[PET-MAD-S 1.6 (machine-learned potential)] MgNb2C (space group R-3m): volume = 15.4 Å^3/atom
[DFT-PBEsol] Cd₂In₂BiSbSe₂ (space group Pm, monoclinic), 2 + 2 superlattice: volume = 32.0 Å^3/atom
[DFT-HSE06] Cd₂HfAlPd₄ (space group P4/nmm, tetragonal), 2 + 2 superlattice: volume = 16.6 Å^3/atom
[DFT-PBEsol] zinc blende BP (space group F-43m, cubic): volume = 11.6 Å^3/atom; vs experiment: volume = 11.68 Å³/atom (diffraction)
[DFT-r2SCAN] V₄MnCrAl₂ (space group P-4m2, tetragonal), 1 + 1 superlattice: volume = 12.8 Å^3/atom
[SevenNet-l3i5 (machine-learned potential)] ordered AlGaSe₁.₅S₀.₅Te (space group Cm, monoclinic), 1 + 1 superlattice: volume = 29.4 Å^3/atom
[DFT-r2SCAN] KTiO3 (space group C2/m): volume = 12.3 Å^3/atom
[DFT-HSE06] Pd6AlIn (space group Fm-3m), 1 + 1 superlattice: volume = 15.3 Å^3/atom
[AM05] ordered Ba₀.₅Sr₀.₅O₂ (space group C2/m, monoclinic), 1 + 1 superlattice: volume = 15.3 Å^3/atom
[PET-OMat-S (machine-learned potential)] MgPd₃ (space group Pmmn, orthorhombic): volume = 15.7 Å^3/atom
[MACE-MPA-0 (machine-learned potential)] Nb2Fe (space group I4/mmm): volume = 15.8 Å^3/atom
[DFT-PBEsol] LaAu₄Ag (space group F-43m, cubic): volume = 19.8 Å^3/atom
[DFT-r2SCAN] Na₂SrSeS (space group P-3m1, trigonal), 2 + 2 superlattice: volume = 26.1 Å^3/atom
[PET-OMat-S (machine-learned potential)] HfZrCN (space group P-3m1), 4 + 4 superlattice: volume = 12.4 Å^3/atom
[rigid-ion Morse (force field)] CaMgSn₂O₆ (space group Amm2, orthorhombic), 1 + 1 superlattice: volume = 11.6 Å^3/atom
[SevenNet-0 (machine-learned potential)] TaPdPtNi (space group P4/nmm), 1 + 1 superlattice: volume = 14.8 Å^3/atom
[DFT-PBEsol] Zr₂Mn₂Co₂SnPb (space group Pmn2₁, orthorhombic), 2 + 2 superlattice (remark: doubtful: the cells may be in different spin or electronic states, so their differences needn't come from the stated change): volume = 15.5 Å^3/atom
[SevenNet-l3i5 (machine-learned potential)] RuPSe (space group P2₁/c, monoclinic): volume = 16.7 Å^3/atom
[PET-OMat-S (machine-learned potential)] full-Heusler Co₂MnGa: volume = 11.5 Å^3/atom
[DFT-PBEsol] Pt₃PdCoNiSi₆ (space group Pm, monoclinic): volume = 13.2 Å^3/atom
[DFT-PBEsol] EuCaMgPAs (space group Cmc2₁, orthorhombic): volume = 24.2 Å^3/atom
[DFT-PBEsol] ordered Ta₀.₅Nb₀.₅ (space group R-3m, rhombohedral): volume = 18.1 Å^3/atom
[DFT-PBEsol] Y₂BiO₂ (space group I4/mmm, tetragonal): volume = 19.6 Å^3/atom
[DFT-PBEsol] Y₄Ru₂Zn₂BC (space group Pmma, orthorhombic), 2 + 2 superlattice: volume = 19.0 Å^3/atom
[PET-OMAD-S (machine-learned potential)] beta-Cu₃Ti: volume = 12.4 Å^3/atom
[DFT-r2SCAN] LaI3 (space group P63/m): volume = 41.1 Å^3/atom
[PET-OMat-S (machine-learned potential)] Ni₂Pd₂Si (space group Cmm2, orthorhombic), 2 + 2 superlattice: volume = 13.7 Å^3/atom
[DFT-PBEsol] paramontroseite VO₂: volume = 10.4 Å^3/atom; vs experiment: volume = 11.21 Å³/atom (diffraction)
[DFT-r2SCAN] Zn₂TaN₃ (space group Cmc2₁, orthorhombic): volume = 12.7 Å^3/atom
[DFT-HSE06] BiNbO₄ (space group Cmc2₁, orthorhombic): volume = 13.9 Å^3/atom; vs experiment: BiNbO4 (P-1): volume = 13.55 Å³/atom (diffraction)
[N12] CrB-type YGe (space group Cmcm, orthorhombic): volume = 21.6 Å^3/atom
[DFT (LDA)] SiSe₂ (space group I-42d, tetragonal): volume = 24.4 Å^3/atom; vs experiment: SiSe2 (Ibam): volume = 28.25 Å³/atom (diffraction)